{"compound": "Ru2P2SeS", "space_group": "Pc, #7", "system": "2 + 2 superlattice", "method": "SevenNet-l3i5 (machine-learned potential)", "V/N [A^3/atom]": 16.0}
{"compound": "Co3Ni", "space_group": "C2/m", "method": "PET-OMat-S (machine-learned potential)", "V/N [A^3/atom]": 10.8}
{"compound": "intermetallic Mg5Y", "space_group": "Cmmm, #65", "method": "r2SCAN", "V/N [A^3/atom]": 24.3}
{"compound": "Li3AgH4Se4", "space_group": "P2, #3", "method": "PBEsol", "V/N [A^3/atom]": 17.8}
{"compound": "SrSbO2Cl", "space_group": "P21/m", "method": "MACE-MPA-0 (machine-learned potential)", "V/N [A^3/atom]": 21.7}
{"compound": "NaCl-type CdTe", "method": "r2SCAN-L", "V/N [A^3/atom]": 28.4, "measured": "CdTe (F-43m): volume = 34.01 Å³/atom (diffraction)"}
{"compound": "intermetallic RuNiPt4", "space_group": "Amm2, #38", "method": "PET-OMat-S (machine-learned potential)", "V/N [A^3/atom]": 14.7}
{"compound": "LiPd4In", "space_group": "F-43m", "method": "PET-MAD-S 1.6 (machine-learned potential)", "V/N [A^3/atom]": 16.9}
{"compound": "intermetallic VPt2Ga", "space_group": "P63/mmc, #194", "method": "PET-OMat-S (machine-learned potential)", "V/N [A^3/atom]": 16.0}
{"compound": "In2BrCl", "space_group": "P4/mmm", "system": "1 + 1 superlattice", "method": "HSE06", "V/N [A^3/atom]": 35.8}
{"compound": "intermetallic TaMoCu3Ni3", "space_group": "P3m1, #156", "system": "2 + 2 superlattice", "method": "PBEsol", "V/N [A^3/atom]": 12.2}
{"compound": "TaZn3", "space_group": "P-6m2", "method": "r2SCAN+SOC", "V/N [A^3/atom]": 15.5}
{"compound": "intermetallic HfV3", "space_group": "P4/nmm, #129", "method": "HISS", "V/N [A^3/atom]": 15.6}
{"compound": "intermetallic ScCu2", "space_group": "Imma, #74", "method": "PET-OMat-S (machine-learned potential)", "V/N [A^3/atom]": 15.6}
{"compound": "FePtCo2Mn4Pd4", "space_group": "P1, #1", "system": "2 + 2 superlattice", "method": "MACE-MPA-0 (machine-learned potential)", "remark": "not the ground state", "V/N [A^3/atom]": 14.2}
{"compound": "intermetallic Pt4CuAuIn2", "space_group": "P4/mmm, #123", "system": "1 + 1 superlattice", "method": "SevenNet-l3i5 (machine-learned potential)", "V/N [A^3/atom]": 16.5}